Simulation summary

PET-OMAD-S (machine-learned potential) run on MgCu2-type SrAl2 finished: volume = 22.9 Å³/atom
PET-MAD-S 1.6 (machine-learned potential) run on WC-type MoN [P-6m2] finished: volume = 10.1 Å³/atom; vs experiment: MoN (P63mc): volume 10.01 Å³/atom (diffraction)
GGA-PBE run on Pb3Al [#187] finished: volume = 28.8 Å³/atom
SevenNet-l3i5 (machine-learned potential) run on CdZnS2 [#115], -0.5% isotropic strain within the (110) plane finished: volume = 23.0 Å³/atom
AM05 run on Ge5Si3 [P3m1], +1% biaxial strain in the (0001) plane finished: volume = 22.2 Å³/atom
GGA-PBEsol run on rock salt SnS [#225] finished: volume = 23.5 Å³/atom; vs experiment: volume 24.39 Å³/atom (diffraction)
r²SCAN run on BaSbPO2 [#123] finished: volume = 18.3 Å³/atom
LDA run on AlBAs2 [#187] finished: volume = 21.1 Å³/atom
PET-OMAD-S+D3(BJ) (machine-learned potential) run on Sr2TiHfO6 [#38], -1% isotropic strain within the (001) plane finished: volume = 12.5 Å³/atom
r²SCAN run on ZrTa3Nb4N8 [#156], -1% isotropic strain within the (0001) plane finished: volume = 10.6 Å³/atom
Stillinger-Weber (force field) run on Cd3HgS2Se2 [#25], -0.75% isotropic strain within the (100) plane finished: volume = 26.1 Å³/atom
MACE-MPA-0 (machine-learned potential) run on Th2BiO2I [#99] finished: volume = 22.5 Å³/atom
r²SCAN run on AgInW2O8 [#13], -1.6% isotropic strain within the (001) plane finished: volume = 12.4 Å³/atom; vs experiment: unstrained AgInW2O8 (P2/c): volume 12.95 Å³/atom (diffraction)
CHGNet 0.3.0 (machine-learned potential) run on TaGe [Cmmm] finished: volume = 20.0 Å³/atom
PET-OMat-S (machine-learned potential) run on Cd3Hg2S2Te3 [#8], -3% isotropic strain within the (001) plane finished: volume = 31.5 Å³/atom
PET-OMat-S (machine-learned potential) run on wurtzite SiGe [P63mc] finished: volume = 21.9 Å³/atom